HSE06 run on NbV₃Ni₈ intermetallic (Immm), (001)-plane biaxial strain: +0.5% finished: calculated band gap = 0.00 eV
r2SCAN run on Sc₃Y₂GaN₆ (scandium yttrium gallium nitride) (P3m1) finished: V/N = 14.4 Å³/atom
r2SCAN+SOC run on Rb2PdF5 (P4/mmm), +1.2% biaxial strain in the (100) plane finished: density of states N(E) averaged over approximately EF ± 0.2 eV = 0.071 states/eV per atom, E_strain = 1.425 meV/atom, direction-averaged in-plane stress σip (positive for tension) = 0.956 GPa
PBEsol run on NaRuF₆ (sodium ruthenium fluoride) (P312) finished: V/N = 14.9 Å³/atom
r2SCAN+D3(BJ) run on CuAu-ordered AlCuSe₂, +1.6% strain along the [110] axis, no transverse cell relaxation finished: lowest optical-branch frequency at the BZ center (negative for an imaginary mode) = 42.97 cm⁻¹
r2SCAN+D3(BJ) run on WVS3Se (P3m1), +1.5% biaxial strain in the (0001) plane, other dimensions held finished: magnetic moment per atom = 0.16 μ_B/atom
rMS-RPBEl run on Si₂GeGa (Cm) finished: density of states N(E) averaged over approximately EF ± 0.2 eV = 0.223 states/eV per atom
SCAN+rVV10 run on K₂BeO₂ (potassium beryllium oxide) (I4/mmm) (remark: doubtful) finished: hole effective mass mh* harmonically averaged over directions = 2.491 m0
r2SCAN run on Sr₂Si₃GeO₁₀ (P1̄), using the Ca₂Si₃GeO₁₀ cell parameters finished: lowest optical-branch frequency at the BZ center (negative for an imaginary mode) = 67.73 cm⁻¹, mean electronic dielectric constant ε∞ = 3.218, mean long-wavelength refractive index = 1.794
PBEsol run on ZrCoNiSi₂ (zirconium cobalt nickel silicide) (I4̄m2), uniaxially strained by -1% along [001] finished: magnetic moment per atom = 0.12 μ_B/atom
SevenNet-0 (machine-learned potential) run on TiWPtAl₃ intermetallic (Amm2) finished: V/N = 15.3 Å³/atom
LDA run on Ta₂RhCo intermetallic (P4/mmm) finished: calculated band gap = 0.00 eV
AM05 run on Co₄Ni₂AlIn₅ intermetallic (I4/mmm) finished: calculated band gap = 0.00 eV
PBEsol run on Ti6Nb4CoPd (I4/mmm), +1% biaxial strain in the (110) plane finished: lowest optical-branch frequency at the BZ center (negative for an imaginary mode) = 66.92 cm⁻¹
PET-OMat-S (machine-learned potential) run on MnGaAl₂ intermetallic (I4/mmm) finished: lowest optical-branch frequency at the BZ center (negative for an imaginary mode) = 152.0 cm⁻¹
PET-MAD-S 1.6 (machine-learned potential) run on Ba2Cd3Ge (R-3m) finished: G_VRH = 19.15 GPa, Young's modulus (Voigt–Reuss–Hill average) = 48.86 GPa, C11 = 64.22 GPa, C12 = 27.31 GPa, C13 = 22.90 GPa, C33 = 54.37 GPa
OFR2 run on BaCu₂ intermetallic (Fd3̄m), using the BaPd₂ cell parameters finished: density of states N(E) averaged over approximately EF ± 0.2 eV = 0.357 states/eV per atom
HSE06 run on NaLa2FeO6 (R-3) finished: ΔEf = -2.43 eV per atom
MACE-MPA-0 (machine-learned potential) run on LuO2 (C2/m) finished: V/N = 12.2 Å³/atom
PBEsol run on Ag₂CdZrS₄ (silver cadmium zirconium sulfide) (I4̄2m), (100)-plane biaxial strain: -0.5% (remark: without LO-TO splitting) finished: highest optical phonon frequency at Γ = 358 cm⁻¹
LDA run on Ti3SnC (Pm-3m) finished: Poisson's ratio (Voigt–Reuss–Hill average) = 0.387, longitudinal acoustic velocity (polycrystalline average) = 6.001 km s⁻¹, transverse wave speed cT in a polycrystalline solid = 2.579 km s⁻¹, Debye temperature from elastic wave velocities = 356.4 K
PBEsol run on CaSb₂S₃O (Cm) finished: ΔEf = -1.01 eV per atom
PBEsol run on Sn3Ge6Si (R3m) finished: V/N = 25.9 Å³/atom
HSE06 run on CdK₂SiSe₄ (I4̄2m), using the K₂CdSiTe₄ cell parameters (remark: without LO-TO splitting) finished: highest optical phonon frequency at Γ = 402 cm⁻¹
LDA run on CdSiP₂ chalcopyrite, (100)-plane biaxial strain: -1% finished: E_strain = 1.685 meV/atom, direction-averaged in-plane stress σip (positive for tension) = -1.248 GPa
PET-OMAD-S (machine-learned potential) run on Zr₂Ta₂Cu intermetallic (I4/mmm) finished: ΔEf = -0.05 eV per atom
r2SCAN run on TiTa3C2P2 (P3m1), on the lattice of TiV3C2P2 finished: density of states N(E) averaged over approximately EF ± 0.2 eV = 0.225 states/eV per atom
HSE06 run on gamma''-Ni₃Nb finished: V/N = 11.9 Å³/atom; vs lab value: volume 12.14 Å³/atom (diffraction)
HSE06 run on Lu₂AsBi (R3̄m) finished: ΔEf = -1.28 eV per atom
PBEsol run on Cu₃AuN (copper gold nitride) (Pm3̄m) finished: lowest optical-branch frequency at the BZ center (negative for an imaginary mode) = 117.7 cm⁻¹, dimensionless electron–phonon coupling λel-ph = 0.252, electron mean free path λ (300 K) = 11.35 nm
r2SCAN+rVV10 run on chalcopyrite MgSiAs₂ finished: ΔEf = -0.41 eV per atom
PBEsol run on Ge₄As₇N (R3) finished: ΔEf = 0.19 eV per atom